Calculations on α-Hf with vdW-DF2 yield a volume of 23.2 Å³ per atom. Experiment gives Hf (P63/mmc) a volume of 22.35 Å³/atom (diffraction).

Calculations on La2YAl3O9 (space group P-3m1) (+0.8% uniaxial strain along [11-20]) with DFT-r2SCAN yield an electron effective mass of 0.53 electron masses.

Calculations on Hg3Se2Te (space group P3m1) with PET-OMat-S (machine-learned potential) yield a shear modulus (Hill average) of 13.57 GPa, a Young's modulus (Hill average) of 36.31 GPa, an elastic constant C11 of 60.52 GPa, an elastic constant C12 of 27.38 GPa, an elastic constant C13 of 23.93 GPa and an elastic constant C33 of 64.92 GPa.

With GFN1-xTB (tight binding), we obtain for AuB3P3 (space group Pm) a volume of 17.2 Å³ per atom.

Calculations on CdZnSe2 (space group P3m1) (+1% biaxial strain parallel to (0001), zero out-of-plane strain) with DFT-PBEsol (remark: without LO-TO splitting) yield a highest zone-center phonon of 205 cm⁻¹.

With DFT-PBE, we obtain for AgCuCl2 (space group P3m1) (biaxial ε_∥ = +2.4%, (0001) plane) (remark: doubtful) a lowest optical phonon at the zone centre (negative if imaginary) of 21.05 cm⁻¹.

Calculations on ScZrRu3Ni3 (space group P-4m2) ([110] axis strained uniaxially by +1.6%) with DFT-PBEsol yield a mean transverse strain of -0.510 %.

With DFT-PBEsol, we obtain for a nanosheet of Ge4S5Te2Se a density of states within about 0.2 eV of the Fermi level of 0.283 states/eV per atom.

Calculations on CoNi2Cu (space group P2/m) (biaxial ε_∥ = -3.6%, (010) plane) with LAK yield a density of states within about 0.2 eV of the Fermi level of 0.726 states/eV per atom, a mean Fermi velocity of 3.498 10⁵ m/s, a spin polarisation near the Fermi level of -66.53 % and a largest spin moment on one atom of 1.948 μB.

Calculations on LiBaAs (space group P-6m2) with GW (G₀W₀@PBE) yield a calculated band gap of 1.09 eV.

Calculations on InAl4N5 (space group R3m) with SevenNet-0 (machine-learned potential) yield an elastic constant C44 of 72.53 GPa, a Poisson's ratio (Hill average) of 0.298, a Vickers hardness (empirical estimate) of 13.16 GPa, a longitudinal speed of sound in a polycrystal of 8.521 km/s, a transverse speed of sound in a polycrystal of 4.574 km/s and an elastic Debye temperature of 670.3 K.

Calculations on pre-perovskite PbTiO3 (space group I4/m) with DFT-PBE yield a lattice constant a of 12.70 Å, a lattice constant c of 3.794 Å, a density of 6.584 g/cm³, a mean distance to the nearest neighbour of 1.928 Å, a shortest distance from Ti to its first shell of neighbours of 1.777 Å and a longest distance from Ti to its first shell of neighbours of 1.963 Å. In experiments on PbTiO3 (I4/m), a = 12.385, c = 3.82 Å (293 K, diffraction). In experiments on PbTiO3 (P4mm), the density is 7.9 g/cm³ (single crystal).

Calculations on Ag2SiF6 (space group Fm-3m) with MS2 yield an electron effective mass of 0.49 electron masses.

Calculations on SnWO5 (space group Cm) (biaxial ε_∥ = -0.75%, (001) plane) with DFT-PBEsol yield a volume of 12.6 Å³ per atom.

With r2SCAN+rVV10, we obtain for PbO (space group Cmce) (remark: doubtful) a hole mass (harmonic mean over directions) of 1.918 m_e.

Calculations on Sc2InAl2N5 (space group R-3m) with DFT-PBEsol yield a calculated smallest direct gap of 2.250 eV.

With SevenNet-0 (machine-learned potential), we obtain for TbTe2 (space group P4/nmm) (+2.25% biaxial strain parallel to (001), zero out-of-plane strain) an energy relative to the unstrained cell of 11.39 meV/atom and a mean in-plane stress, positive in tension of 2.680 GPa.

With DFT-PBEsol, we obtain for RuNiAl2 (space group P4/mmm) a density of states within about 0.2 eV of the Fermi level of 0.347 states/eV per atom, a mean Fermi velocity of 5.329 10⁵ m/s, a shear modulus (Hill average) of 108.8 GPa, a Young's modulus (Hill average) of 274.6 GPa, an elastic constant C11 of 303.7 GPa and an elastic constant C12 of 140.4 GPa.

Calculations on Mn6AlGaC2 (space group P4/mmm) with DFT-r2SCAN (remark: doubtful: it includes the strain energy of another functional's geometry) yield a formation energy of -0.12 eV per atom.

Calculations on Au2In2SSe3 (space group C2) with PW91 yield a calculated smallest direct gap of 0.822 eV.

Calculations on antifluorite Mg2Si with WC yield a volume of 21.1 Å³ per atom. Experiment gives Mg2Si (Fm-3m) a volume of 21.22 Å³/atom (diffraction).

Calculations on B1 PbSe (biaxial ε_∥ = +2%, (111) plane) with DFT-PBEsol yield a volume of 30.2 Å³ per atom. In the lab, unstrained PbSe (Fm-3m) shows a volume of 28.45 Å³/atom (120 K, diffraction).

Calculations on InAlSb2 (space group R3m) with HSE06@PBE yield a calculated smallest direct gap of 0.776 eV.

Calculations on NbWMo2 (space group Pm) (biaxial ε_∥ = +1%, (001) plane) with PET-OMAD-S (machine-learned potential) yield an energy relative to the unstrained cell of 3.242 meV/atom and a mean in-plane stress, positive in tension of 3.262 GPa.